DFT results

When La2GeI2 (space group R-3m) is calculated with rVV10, the computed energy gap is 0.38 eV.
When CaCdFe2Ge4O12 (space group #5) is calculated with PBEsol+DMFT, the computed energy gap is 0.81 eV.
When a two-dimensional crystal of MnNiS4 (space group #12) (2-layer) is calculated with hybrid DFT (HSE06) (remark: doubtful), the computed energy gap is 0.52 eV.
We ran DFT (PBEsol) on GaB2As3 (space group #8) (remark: doubtful: it relaxed to a cell whose proportions differ from the given one's by over 8%) and found that its computed energy gap is 0.39 eV.
We ran DFT (LDA) on Ca2PtP (space group Amm2) and found that its computed energy gap is 0.00 eV.
We ran DFT (LDA) on the (100) surface of Hf2TaMoSi2 (space group Pmn21) (3.5 Å film) and found that its computed energy gap is 0.00 eV.
When the Ca2Pd2Ag(100) surface (space group #71) (4.5 Å thick) is calculated with HSE12s+SOC, the computed energy gap is 0.00 eV.
We ran DFT (LDA) on KBiTe2 (space group #166) and found that its computed energy gap is 0.99 eV.
We ran MS-B86bl on CrIr2Zn (space group #123) and found that its computed energy gap is 0.00 eV.
We ran hybrid DFT (HSE06) on the Ir2Al8Ge(010) surface (space group #12) (14.2 Å thick) and found that its computed energy gap is 0.00 eV.
We ran DFT (LDA) on the (010) surface of Mg2TaN3 (space group C2/m) (4.6 Å film) and found that its computed energy gap is 0.00 eV.
We ran hybrid DFT (HSE06) on CoPt3Ni4 (space group #5) and found that its computed energy gap is 0.00 eV.
We ran DFT (LDA) on the Cd5S3Se2(100) surface (space group #71) (5.8 Å thick) and found that its computed energy gap is 0.00 eV.
When the NbRu4CuAl4(010) surface (space group #38) (6.3 Å thick) is calculated with DFT (r2SCAN), the computed energy gap is 0.00 eV.
We ran r2SCAN+D3(BJ) on a two-dimensional crystal of tantalum(IV) telluride (space group #187) (4-layer) and found that its computed energy gap is 0.00 eV. When bulk TaTe2 (C2/m) is measured, the band gap is 0 eV (metallic, no gap).
When BiSbSi3S9 (space group #173) is calculated with DFT (r2SCAN), the computed energy gap is 2.31 eV.
We ran DFT (r2SCAN) on a two-dimensional crystal of MnPtSe4 (space group #12) (1 monolayer) (remark: not the ground state) and found that its computed energy gap is 0.35 eV.
We ran HSEsol on Au3AgSn3 (space group #148) and found that its computed energy gap is 0.00 eV.
When the CaMgIn(100) surface (space group #129) (17.8 Å thick) is calculated with DFT (PBEsol), the computed energy gap is 0.00 eV.
When Pb6S5 (space group #12) is calculated with hybrid DFT (HSE06), the computed energy gap is 0.00 eV.
We ran DFT (r2SCAN) on MgPt3 (space group #221) and found that its computed energy gap is 0.00 eV.
We ran vdW-DF3-opt1 on Sc2Se (space group #62) and found that its computed energy gap is 0.00 eV.
We ran MS0 on a (100) thin film of silver aluminium oxide (t ≈ 11 Å, outermost Ag atoms replaced with Au) and found that its computed energy gap is 1.91 eV.
When LuAlC (space group #11) is calculated with hybrid DFT (HSE06), the computed energy gap is 0.00 eV.
We ran hybrid DFT (HSE06) on the (110) surface of Hf5Co4Zn (space group P4/mmm) (4.4 Å film) and found that its computed energy gap is 0.00 eV.
When the PtNi2(001) surface (space group #141) (22.0 Å thick) is calculated with hybrid DFT (HSE06), the computed energy gap is 0.00 eV.
When the TlZnCl3(001) surface (space group #12) (9.7 Å thick) is calculated with hybrid DFT (HSE06), the computed energy gap is 5.31 eV.
When the BaCaBiBr(10-11) surface (space group #166) (4.5 Å thick) is calculated with HISS, the computed energy gap is 2.16 eV.
When Y5InAl4 (space group P4/mmm) is calculated with SOGGA, the computed energy gap is 0.00 eV.
When ScAg3Zn2 (space group #194) is calculated with r2SCAN+D3(BJ)-ATM, the computed energy gap is 0.00 eV.
When the Hf3Fe2Cu(110) surface (space group #123) (8.7 Å thick) is calculated with DFT (PBEsol), the computed energy gap is 0.00 eV.
We ran hybrid DFT (HSE06) on a (110) film of Ba2AuSb (about 12 Å thick (on the ordered crystal's own axes)) and found that its computed energy gap is 0.79 eV.